DFT results

Task: estimate the HSE06@PBE result for ordered Al<sub>0.75</sub>Ga<sub>0.25</sub>N in Pm-3m (at 16 GPa).
Answer: computed energy gap 3.68 eV
Experiment gives Al0.75Ga0.25N (alloy, wurtzite, P63mc) a band gap of 5.25 eV (film, 300 K, deep-UV photoluminescence).

Task: estimate the r2SCAN meta-GGA result for a 2D sheet of InSbSeTe<sub>2</sub> (+6% biaxial strain in its plane) (remark: doubtful).
Answer: VBM depth below vacuum 5.78 eV

Q: What does GFN1-xTB (tight binding) give for InN?
A: The C<sub>44</sub> is 22.83 GPa, the Hill-averaged Poisson ratio is 0.335, the H<sub>V</sub> (empirical estimate) is 4.308 GPa, the longitudinal sound velocity v<sub>l</sub> (polycrystalline) is 4.325 km s⁻¹, the v<sub>t</sub> (polycrystal) is 2.155 km s⁻¹ and the Debye temperature from elastic constants is 277.8 K.
Measurements on it find a Vickers hardness of 11.2 GPa and a Debye temperature of 674 K (300 K). Measurements on InN (P63mc) find a C44 of 55 GPa (film, grazing-incidence inelastic x-ray scattering).

Task: estimate the SCAN result for ErGa<sub>2</sub> in P6/mmm (-0.5% biaxial strain in the (10-10) plane).
Answer: mean density of states in a window of roughly ±0.2 eV centred on E<sub>F</sub> 0.767 states/eV per atom, mean Fermi speed 3.653 10⁵ m/s, DOS spin polarization near E<sub>F</sub> -54.93 % and highest spin moment of any atom 2.989 μB

Task: estimate the DFT (PBEsol) result for Sn3Ge3N8 in R3 (-2.4% biaxial strain in the (0001) plane, other dimensions held).
Answer: strain energy 13.36 meV atom⁻¹ and average in-plane stress (tensile positive) -6.522 GPa

Q: What does PET-MAD-S 1.6 (machine-learned potential) give for Sb<sub>3</sub>Se<sub>2</sub>S in P-3m1?
A: The C<sub>11</sub> is 86.27 GPa, the C<sub>12</sub> is 75.35 GPa, the C<sub>13</sub> is 55.81 GPa, the C<sub>33</sub> is 48.45 GPa and the C<sub>44</sub> is 19.94 GPa.

Task: estimate the r2SCAN meta-GGA result for Sn2STe in P4/mmm (remark: without LO-TO splitting).
Answer: highest Γ-point phonon frequency 98 cm-1

Q: What does optB88-vdW give for ordered W<sub>0.5</sub>Mo<sub>0.5</sub>Se<sub>2</sub> in C2/m (-3% uniaxial strain along [010]) (remark: doubtful)?
A: The average electron effective mass is 0.48 m₀.

Task: estimate the r2SCAN meta-GGA result for ZrTaSiGe in Pmm2 (at 16 GPa).
Answer: mean density of states in a window of roughly ±0.2 eV centred on E<sub>F</sub> 0.381 states/eV per atom

Q: What does r2SCAN+rVV10 give for NbMoReWS<sub>8</sub> in Pmm2?
A: The mean density of states in a window of roughly ±0.4 eV centred on E<sub>F</sub> is 0.331 states/eV per atom.

Q: What does PET-OMAD-S+D3(BJ) (machine-learned potential) give for MoSSe in P-3m1?
A: The volume is 17.5 Å3/atom.

Task: estimate the GW (G0W0@PBE) result for cubic perovskite BaTiO<sub>3</sub> (at 1.5 GPa).
Answer: computed lowest direct bandgap 3.150 eV
Experimentally, BaTiO3 (Pm-3m) at ambient pressure has a band gap of 3.41 eV (thermal gap from high-temperature equilibrium conductivity (above 600 C), conductivity minimum vs PO2).

Q: What does DFT (PBEsol) give for NbFe<sub>3</sub> in Fm-3m (on the lattice of NbW3)?
A: The average nearest-neighbour interatomic distance is 2.752 angstrom and the mean bond length between the Fe site and its 8 nearest neighbours is 2.752 angstrom.

Q: What does PBE+D3(BJ) give for Bi8Te9 in R-3m?
A: The mass density is 8.216 g/cm3, the average nearest-neighbour interatomic distance is 3.100 angstrom, the unit cell dimension a is 4.408 angstrom, the c lattice constant is 101.6 angstrom and the average distance from the Bi site to its first coordination shell is 3.141 angstrom.
Experiment gives Bi8Te9 (R-3m) a = 4.425 Å (powder XRD).

Task: estimate the DFT (PBE) result for W.
Answer: C<sub>44</sub> 154.0 GPa, Hill-averaged Poisson ratio 0.283, longitudinal sound velocity v<sub>l</sub> (polycrystalline) 5.225 km s⁻¹, v<sub>t</sub> (polycrystal) 2.873 km s⁻¹ and Debye temperature from elastic constants 378.1 K
In experiments on W (Im-3m), the C44 is 151 GPa (bcc, single crystal, 298 K), the Poisson's ratio is 0.28 (bcc), the longitudinal speed of sound is 5.41 km/s (bulk (plate) velocity, drawn), the transverse speed of sound is 2963 m/s (isotropic, derived from tabulated elastic moduli) and the Debye temperature is 400 K (bcc).

Task: estimate the r2SCAN meta-GGA result for ordered CuAl<sub>0.5</sub>Ga<sub>0.5</sub>O<sub>2</sub> in Imm2 (-1% biaxial strain in the (001) plane) (remark: doubtful).
Answer: harmonic mean of the directional hole effective masses 2.176 m₀

Q: What does PET-OMat-S (machine-learned potential) give for HfNiGe<sub>2</sub>Si<sub>2</sub> in F222?
A: The volume is 15.6 Å3/atom.

Task: estimate the vdW-DF-C09 result for H₁₂CuSiN₂O₆ in P-1.
Answer: net magnetization 0.05 μ_B/atom

Task: estimate the rSCAN result for RbLaIrO<sub>4</sub> in I4mm (remark: doubtful: it includes the strain energy of another functional's geometry).
Answer: formation energy -1.99 eV atom⁻¹

Task: estimate the DFT-LDA result for a 2D sheet of PdTaNbTe<sub>6</sub>.
Answer: computed energy gap 0.00 eV

Task: estimate the DFT (PBEsol) result for HfZrSiGe in Pm.
Answer: volume 17.5 Å3/atom

Q: What does DFT (PBE) give for ThCr2Si2-type BaPd2As2 in I4/mmm?
A: The mean density of states in a window of roughly ±0.2 eV centred on E<sub>F</sub> is 0.431 states/eV per atom.

Task: estimate the DFT (PBE) result for L12 ScPt<sub>3</sub>.
Answer: formation energy -1.04 eV atom⁻¹
Measurements on it find a formation enthalpy of -380 kJ/mol.

Task: estimate the PET-OMat-S (machine-learned potential) result for InGaPAs in R3m (+1.5% uniaxial strain along [0001]).
Answer: volume 25.4 Å3/atom

Q: What does PBE+U give for Rb2V4O7 in P-31m?
A: The volume is 13.8 Å3/atom.

Task: estimate the DFT (PBEsol) result for a 2D sheet of NbS<sub>2</sub> (remark: without LO-TO splitting).
Answer: highest Γ-point phonon frequency 388 cm-1

Task: estimate the PBE+U result for NaFeTiF<sub>6</sub> in P321.
Answer: net magnetization 0.26 μ_B/atom

Q: What does DFT (PBE) give for ordered In<sub>0.8</sub>Al<sub>0.2</sub>N in R-3m?
A: The mass density is 7.625 g/cm3, the average nearest-neighbour interatomic distance is 2.277 angstrom, the unit cell dimension a is 3.240 angstrom, the c lattice constant is 39.98 angstrom and the mean bond length between the In site and its 6 nearest neighbours is 2.332 angstrom.

Task: estimate the DFT (PBE) result for PtP<sub>2</sub>SnSe<sub>6</sub> in C2.
Answer: harmonic mean of the directional hole effective masses 1.891 m₀

Q: What does DFT (PBEsol) give for PtCu in Amm2 (remark: doubtful)?
A: The volume is 14.2 Å3/atom.

Task: estimate the DFT (PBEsol) result for Sc<sub>2</sub>InBN<sub>4</sub> in P2/m.
Answer: formation energy -0.93 eV atom⁻¹

Q: What does DFT (PBEsol) give for Li4MoRu3P4 in Amm2?
A: The mean density of states in a window of roughly ±0.4 eV centred on E<sub>F</sub> is 0.484 states/eV per atom.